Calculated properties

Calculations on ordered Hg₀.₅Zn₀.₅S (space group P6₃mc) with PET-OMat-S (machine-learned potential) yield a lowest optical phonon frequency at Γ (imaginary shown as negative) of 25.54 cm-1, an average κ_L at 300 K of 2.120 W m-1 K-1, a lattice contribution to the thermal conductivity normal to the c axis at 300 K of 2.261 W m-1 K-1, a lattice thermal conductivity in the c direction at 300 K of 1.836 W m-1 K-1 and a κ_l,avg (300 K, no isotope scattering) of 2.145 W m-1 K-1.
As measured, NaBr (Fm-3m) has a band gap of 7.1 eV. With PBE, we obtain for rock-salt NaBr (space group Fm3̄m) a calculated E_g^dir of 4.077 eV.
Experiment gives unstrained TiO2 (anatase, I41/amd) a band gap of 3.3 eV. Calculations on anatase TiO2 (space group I41/amd) (+2% biaxial strain in the (001) plane) with HSE03 yield a calculated VBM–CBM gap of 3.17 eV.
Calculations on CaZn₂As₂ (space group P3̄m1) with LDA yield a directional harmonic mean hole mass ⟨1/m_h*⟩⁻¹ of 0.143 m_e.
Calculations on TiCl₂ (space group Fm3̄m) with LDA yield a calculated VBM–CBM gap of 0.51 eV.
With LDA, we obtain for HfSeTe (space group R3m) a volume per atom of 25.9 Å^3/atom.
Experiment gives CdTe (F-43m) a band gap of 1.56 eV (0 K). With HSE03, we obtain for NaCl-type CdTe a calculated VBM–CBM gap of 0.00 eV.
Calculations on rock-salt SrS (space group Fm-3m) (+4.5% shear strain between [001] and [110]) with PBEsol yield a directional harmonic mean hole mass ⟨1/m_h*⟩⁻¹ of 0.536 m_e, a G_VRH of 34.49 GPa, a VRH-averaged elastic modulus E of 85.11 GPa, a strain energy per atom of 4.401 meV atom⁻¹ and a shearing stress of 1.179 GPa.
With LDA, we obtain for HfSiC₂ (space group P3m1) a directional harmonic mean hole mass ⟨1/m_h*⟩⁻¹ of 0.790 m_e.
Experiment gives ZrNiSn (F-43m) a Poisson's ratio of 0.262 (half-Heusler, polycrystal, PECS sintered) and a Debye temperature of 398 K (from elastic constants, speeds of sound). Calculations on half-Heusler ZrNiSn with PET-OMAD-S (machine-learned potential) yield a VRH Poisson's ratio of 0.266, a speed of sound (longitudinal, polycrystalline) of 5.225 km s⁻¹, a shear sound speed (polycrystalline) of 2.950 km s⁻¹ and a Θ_D (elastic) of 368.6 K.
With r2SCAN, we obtain for AgCuTi (space group P3m1) a DOS within ~0.2 eV of E_F of 0.802 states/eV per atom, an average Fermi velocity of 3.307 10⁵ m/s, a G_VRH of 25.87 GPa, a VRH-averaged elastic modulus E of 72.24 GPa, an elastic stiffness constant C11 of 154.9 GPa and an elastic stiffness constant C12 of 86.08 GPa.
With r2SCAN, we obtain for RhCuAl₂ (space group P4/mmm) a DOS within ~0.2 eV of E_F of 0.280 states/eV per atom, an average Fermi velocity of 7.405 10⁵ m/s, a G_VRH of 78.68 GPa, a VRH-averaged elastic modulus E of 204.4 GPa, an elastic stiffness constant C11 of 238.3 GPa and an elastic stiffness constant C12 of 132.3 GPa.